Computed values

Ga3 Pd1 Sr2 (space group Fmmm) by vdW-DF-C09 → density of states within about 0.4 eV of the Fermi level 0.635 states/eV per atom
Mg3 O6 W1 (space group R3) by MACE-MPA-0 (machine-learned potential) → lowest optical phonon at the zone centre (negative if imaginary) 178.4 cm⁻¹
TiHfCr (space group Imma) by MACE-MPA-0 (machine-learned potential) → formation energy 0.02 eV per atom
Cr2 N1 (space group P4_2/mnm) by HSE06 hybrid DFT → density of states within about 0.2 eV of the Fermi level 0.662 states/eV per atom
La2 O7 Zr2 (space group C2/m) by r2SCAN meta-GGA → bulk modulus 97 GPa; vs measured: La2 O7 Zr2 (Fd-3m): bulk modulus = 168 GPa (powder, synchrotron XRD in a diamond anvil cell)
Pb5 S2 Se2 Te1 (space group C2/m) by PET-OMat-S (machine-learned potential) → volume 30.0 Å³ per atom
Al1 Rh4 Sc2 Zn1 (space group P4/mmm) by HSE06 hybrid DFT (remark: without LO-TO splitting) → highest zone-center phonon 358 cm⁻¹
Al4GeSb2Se (space group I-42m), on the lattice of Ga4GeSb2Se by PBE0 → computed smallest direct gap 1.971 eV